1. (001) Cu₂MoNbTi₂ surface (P4mm): learned potential, on a structure that it relaxed and DFT didn't adsorption energy of H by a learned potential, on a structure that it relaxed and DFT didn't -0.75 eV, adsorption energy of CH3 by a learned potential, on a structure that it relaxed and DFT didn't 0.21 eV, adsorption energy of H less that of CH3 by a learned potential, on a structure that it relaxed and DFT didn't -0.95 eV
2. LaPd2P2 (I4/mmm): r²SCAN magnetic moment 0.00 μB per atom
3. AcAlN₂ (P2₁/c): r²SCAN magnetic moment 0.00 μB per atom
4. Li2Ca2Ta3O10 (I4/mmm), (101) surface: r²SCAN surface energy 1.10 J/m²
5. Se₂Zr (P6₃/mmc): optB86b-vdW magnetic moment 0.00 μB per atom
6. (100) GeTh surface (Fm3̄m): GGA-PBE work function 3.91 eV
7. (100) IrRu surface (Pmma): r²SCAN surface energy 2.68 J/m²
8. YCo2B2 (I4/mmm): r²SCAN volume 11.8 Å³ per atom; vs experiment: volume = 11.84 Å³/atom (diffraction)
9. S₂Si (Pmna): DD-r²SCANH calculated band gap 4.76 eV
10. (001) Fe₂Si₂Th surface (I4/mmm): RPBE barrier to splitting gaseous NH3 in RPBE 0.29 eV, barrier to splitting adsorbed NH3 in RPBE 0.82 eV, transition-state energy for splitting NH3 in RPBE 0.29 eV, adsorption energy of whole NH3 in RPBE -0.53 eV, energy of NH3's fragments side by side in RPBE -0.93 eV
11. LaTh3N5 (R3m): r²SCAN calculated band gap 1.42 eV
12. B₄ReW (P6̄m2): r²SCAN density 12.32 g/cm³, energy above competing phases 17 meV/atom, cohesive energy 7.07 eV/atom, states at Fermi level 0.26 per eV per atom